Simulation summary

| crystal | space group | case | observed | functional | result |
|---|---|---|---|---|---|
| coesite (SiO2) | - | - | - | an optimally tuned hybrid (PBE-based) | calculated excess of the least direct gap over the band gap, by the optimally tuned hybrid 0.20 eV; tuned share of exact exchange at short range 39.5 %; spread of the Wannier function that it's tuned on 1.36 Å² |
| LiGeSeS | P-1 | - | - | HSE06 hybrid DFT | volume 22.6 Å³ per atom |
| Mn15KS15Cl | Cm | - | - | HSE06 hybrid DFT | calculated band gap 3.56 eV |
| Mg3CrN4 | I-42m | - | - | HSE06 hybrid DFT | calculated least direct gap 3.21 eV |
| ilmenite-type MgGeO3 | R-3 | - | MgGeO3 (phase not stated): formation enthalpy -1208.3 kJ/mol, or -2.5046 eV/atom (298 K) | HSE06+D3 | formation energy -2.31 eV per atom |
| In2LiRbF6 | R3m | - | - | r²SCAN+rVV10 | formation energy -2.77 eV per atom |
| Cd2SiS4 | Pnma | - | - | G0W0 with spin-orbit coupling | calculated band gap 3.10 eV |
| GeAs2O7 | R-3c | - | - | r²SCAN+rVV10 | density-of-states mass of the electrons 0.46 mₑ; density-of-states mass of the holes 7.13 mₑ; electrons' least distance to the next band, among the states near their edge 1.06 eV; electron mass in the lightest direction 0.40 mₑ; electron mass in the heaviest direction 0.51 mₑ; distance from the electrons' edge to the other spin's 0.00 eV |
| Zn5Pt2Sr5 | C2/m | - | - | r2SCAN meta-GGA | net magnetic moment 0.00 μB per atom |
| Bi5LaSb2S12 | P21/m | - | - | r²SCAN+rVV10 | bulk modulus 37 GPa |
| Nb2NSe2(0001) surface | P63mc | - | - | r²SCAN+rVV10 | surface energy 0.20 J/m² |
| ZrZnO3(0001) surface | R-3 | slab: large | - | the study of adsorption in HSE06 (starting from r²SCAN's structures) | adsorption energy of F by HSE06 2.48 eV |
| CuN2O6 | P21/c | - | - | r²SCAN+rVV10 | density 2.88 g/cm³; energy above competing phases 27 meV/atom; cohesive energy 3.81 eV/atom |
| VCu2CsS4(001) surface | P2221 | - | - | r²SCAN+rVV10 | semilocal ionisation energy 2.64 eV; semilocal electron affinity 1.47 eV |
| In3AgSe5 | P1 | - | - | r²SCAN+rVV10 | volume 27.9 Å³ per atom |
| BiAl(BO3)2 | R-3 | Be on B's site | - | r²SCAN, against HSE06's band edges | height of Be's acceptor level above the valence-band top 0.79 eV; defect's deepest level, from the nearer band edge 0.79 eV |
| Ti4Ni11Pt | C2/m | - | - | r2SCAN meta-GGA | formation energy -0.51 eV per atom |
| NbSeS | Pnma | - | - | r²SCAN+rVV10 | formation energy -1.11 eV per atom |
| Ga16Co7Sc | C2/m | - | - | r2SCAN meta-GGA | volume 15.6 Å³ per atom |
| PtCa | Pnma | - | - | r2SCAN meta-GGA | volume 22.8 Å³ per atom |
| V2Sr3O8 | R-3 | - | - | r2SCAN meta-GGA | net magnetic moment 0.00 μB per atom |
| rhombohedral GeTe | - | - | GeTe (Fm-3m): volume 26.81 Å³/atom (diffraction) | vdW-DF3-opt2 | volume 27.4 Å³ per atom |
| ZnH2O(001) surface | Pnma | - | - | r2SCAN meta-GGA | surface energy 0.23 J/m² |
| CoIr | P-3m1 | (0001) surface, slab: large | - | r2SCAN meta-GGA | adsorption energy of H2O by r2SCAN -0.27 eV |
| TiMg2O4 | P4122 | H interstitial | - | r²SCAN, against HSE06's band edges | defect's donor level, below the conduction-band bottom 1.28 eV; defect's deepest level, from the nearer band edge 1.28 eV; formation energy of interstitial H⁺ at the valence-band top, from H2 gas -1.98 eV |
| Mg31LiO32 | Pm-3m | - | - | r2SCAN meta-GGA | shear modulus 119 GPa; Young's modulus 287 GPa |
| Bi4TeI | P-3m1 | - | - | r²SCAN+rVV10 | density 8.10 g/cm³; energy above competing phases 20 meV/atom; cohesive energy 2.54 eV/atom; states at Fermi level 0.08 per eV per atom |
| LiYMgN2 | P3m1 | - | - | HSE06 hybrid DFT | calculated least direct gap 3.98 eV; calculated band gap with spin-orbit coupling 3.19 eV |
| Hf2AlCuN4(0001) surface | P3m1 | - | - | r2SCAN meta-GGA | surface energy 1.87 J/m² |
| Cs3Ga13As10 | R-3 | - | - | r²SCAN+rVV10 | mean surface energy of the equilibrium shape 0.67 J/m²; share of the equilibrium shape on its main form of face 27 %; flatness of the equilibrium shape 1; elongation of the equilibrium shape 1.08; sphericity of the equilibrium shape 0.95; formation energy of a 5 nm particle -0.304 eV per atom |
| CdAg2SiTe3Se | Cm | - | - | r²SCAN+rVV10 | bulk modulus 47 GPa |
| In4ZnCdSe4S4 | P-4 | - | - | r²SCAN+rVV10 | binding energy of a hydrogen-like donor 28.1 meV; orbital radius of a hydrogen-like donor 26.8 Å; static permittivity that screens a point charge 9.6 |